Calculated properties

compound & space group & system & functional & result & measured \\
\hline
TaNbAsP & Pc & - & GGA-PBE & lattice constant a 4.826 Å; lattice constant b 4.818 Å; lattice constant c 6.261 Å; β of the conventional cell 112.6 ° & - \\
Cd$_{2}$GaTaP$_{4}$ & Pmm2 & Si-for-P substitution (SiP) (next to 2 Cd and 2 Ta), 1 in 16 & GGA-PBEsol & lattice constant a 3.895 Å; lattice constant b 7.970 Å; lattice constant c 5.853 Å; mean distance from the doped site to its 4 nearest neighbours 2.615 Å; change in volume per atom -1.014 % & - \\
HfSiO$_{4}$ & P6$_{3}$mc & - & GGA-PBE & lattice constant a 5.834 Å; lattice constant c 9.505 Å & - \\
InGa3As4 & P-43m & - & GGA-PBEsol & lattice constant a 5.767 Å & - \\
LiAuS & Fddd & - & GGA-PBE & lattice constant a 9.011 Å; lattice constant b 9.146 Å; lattice constant c 11.30 Å & a = 8.925, b = 8.969, c = 11.206 Å (153 K, diffraction, on the paper's own axes) \\
CoNiGe2 & Pmc21 & Fe substituting for Co, under +2% of biaxial strain in the (100) plane (on the ordered crystal's own axes), 12.5% Fe & GGA-PBE & lattice constant a 3.315 Å; lattice constant b 6.062 Å; lattice constant c 5.405 Å; mean distance from the doped site to its 10 nearest neighbours 2.585 Å; change in volume per atom -0.038 % & - \\
Ga5AlAsSb5 & Cm & Sn substituting for Ga (site 4 of 5), 6.67% Sn & GGA-PBE & lattice constant a 16.13 Å; lattice constant b 4.391 Å; lattice constant c 10.39 Å; mean distance from the doped site to its 4 nearest neighbours 2.815 Å; change in volume per atom 1.843 % & - \\
cubic HgTe & F$\bar{4}$3m & - & GGA-PBEsol & lattice constant a 6.510 Å; density 7.901 g/cm³; mean distance to the nearest neighbour 2.819 Å; shortest distance between two atoms 2.819 Å & a = 6.461 Å (zinc-blende), density = 8120 kg/m³, or 8.12 g/cm³ (cubic) \\
MoAs & I41md & - & GGA-PBEsol & lattice constant a 3.326 Å; lattice constant c 11.50 Å; density 8.918 g/cm³; mean distance to the nearest neighbour 2.535 Å; shortest distance between two atoms 2.535 Å & - \\
BeF2 & P6222 & B substituting for Be, 1 in 9 & r²SCAN & lattice constant a 4.865 Å; lattice constant c 5.332 Å; mean distance from the doped site to its 4 nearest neighbours 1.414 Å; change in volume per atom -0.225 % & - \\
K2PdO2 & Immm & - & GGA-PBEsol & lattice constant a 3.151 Å; lattice constant b 5.256 Å; lattice constant c 10.15 Å; density 4.278 g/cm³; mean distance to the nearest neighbour 2.258 Å; shortest distance between two atoms 2.050 Å & a = 8.523, b = 6.089, c = 3.119 Å (X-ray diffraction, on the paper's own axes), density = 4.436 g/cm³ (X-ray density, X-ray diffraction) \\
Ba$_{3}$ZrSn$_{2}$O$_{9}$ & P4/mmm & - & r²SCAN & lattice constant a 4.168 Å; lattice constant c 12.44 Å & - \\
V$_{2}$H & I4$_{1}$/amd & Ni-for-vanadium substitution ($\mathrm{Ni_{V}}$), 12.5% Ni & GGA-PBEsol & lattice constant a 5.762 Å; lattice constant c 6.584 Å; mean distance from the doped site to its nearest neighbour 1.811 Å; change in volume per atom -2.200 % & - \\
BaGe$_{5}$ & Imma & As-for-Ge substitution (AsGe) (site 1 of 3), 10% As & GGA-PBEsol & lattice constant a 4.938 Å; lattice constant b 8.257 Å; lattice constant c 13.52 Å; mean distance from the doped site to its 4 nearest neighbours 2.651 Å; change in volume per atom 1.078 % & - \\
rutile SnO$_{2}$ & P4$_{2}$/mnm & - & GGA-PBE & lattice constant a 4.816 Å; lattice constant c 3.230 Å; density 6.681 g/cm³; mean distance to the nearest neighbour 2.084 Å; shortest distance between two atoms 2.084 Å & a = 4.718, c = 3.161 Å (cassiterite), density = 6.99 g/cm³ \\
rhombohedral perovskite LaAlO$_{3}$ & - & Si-for-Al substitution (SiAl), 1 in 8 & GGA-PBEsol & lattice constant a 5.323 Å; lattice constant c 13.04 Å; mean distance from the doped site to its 6 nearest neighbours 1.804 Å; change in volume per atom -1.130 % & - \\